With PET-OMAD-S (machine-learned potential), we obtain for marcasite-type RuSb2 an incompressibility of 116 GPa.
Calculations on AuGa4 (Ccce, #68) with PET-OMat-S (machine-learned potential) yield an incompressibility of 59 GPa.
Calculations on Ga3PAs2 (I-4m2) with GFN1-xTB (tight binding) yield an incompressibility of 60 GPa.
With PBE+D3(BJ), we obtain for tetragonal BiOCl an incompressibility of 59 GPa. Measurements on BiOCl (P4/nmm) find a bulk modulus of 54 GPa (nanostructure, high-pressure X-ray diffraction).
Calculations on WMoN2 (P-3m1, #164) with PET-OMat-S (machine-learned potential) yield an incompressibility of 351 GPa.
With MACE-MPA-0+D3(BJ) (machine-learned potential), we obtain for GaAlSb2 (Cm, #8) an incompressibility of 58 GPa.
With optB88-vdW, we obtain for Al2TeSe (R3m, #160) an incompressibility of 33 GPa.
With PBE+D3(BJ), we obtain for GaTe (P63/mmc, #194) (at the lattice parameters of GaSe) an incompressibility of 70 GPa. In the lab, GaTe (C2/m) shows a bulk modulus of 36.1 GPa (high-pressure diffraction).
With MACE-MPA-0 (machine-learned potential), we obtain for ScBiAl2O6 (R3, #146) an incompressibility of 159 GPa.
With DFT (PBEsol), we obtain for Au (Fm-3m, #225) an incompressibility of 175 GPa. In experiments on it, the bulk modulus is 180 GPa (fcc).
With PET-OMAD-S (machine-learned potential), we obtain for Zr2Nb3N5 (R-3m, #166) an incompressibility of 263 GPa.
Calculations on MoRuN2 (C2/c, #15) with MACE-MPA-0 (machine-learned potential) yield an incompressibility of 332 GPa.
Calculations on Pb4SeSTe2 (P2/m) with MACE-MPA-0 (machine-learned potential) yield an incompressibility of 42 GPa.
Calculations on cubic perovskite PbTiO3 with DFT (PBE) yield an incompressibility of 175 GPa. In the lab, PbTiO3 (tetragonal perovskite, P4mm) shows a bulk modulus of 85.7 GPa (X-ray diffraction).
Calculations on In3PAs2 (P3m1, #156) with GFN1-xTB (tight binding) yield an incompressibility of 57 GPa.
Calculations on Pb2SnTiO6 (P4mm, #99) with SevenNet-l3i5 (machine-learned potential) yield an incompressibility of 98 GPa.
With GFN1-xTB (tight binding), we obtain for fcc Ti an incompressibility of 155 GPa. Experiment gives Ti (hcp alpha phase, P63/mmc) a bulk modulus of 114 GPa (compression experiment).
Calculations on In2GaPSb2 (P3m1, #156) with DFT (PBE) yield an incompressibility of 45 GPa.
Calculations on TiCuAl2 (P4/mmm, #123) with EAM (force field) (remark: doubtful: it relaxed to a cell whose proportions differ from the given one's by over 8%) yield an incompressibility of 78 GPa.
Calculations on CoAl3 (P4/mmm, #123) with DFT (PBEsol) yield an incompressibility of 113 GPa.
With MACE-MPA-0 (machine-learned potential), we obtain for L12 NbZn3 an incompressibility of 168 GPa.
Calculations on MoWCo6 (P-6m2, #187) with PET-OMat-S (machine-learned potential) yield an incompressibility of 242 GPa.
With r2SCAN meta-GGA, we obtain for AlBNAs (P3m1, #156) an incompressibility of 159 GPa.
With MACE-MPA-0 (machine-learned potential), we obtain for RbLaHf2O6 (P4/mmm, #123) an incompressibility of 171 GPa.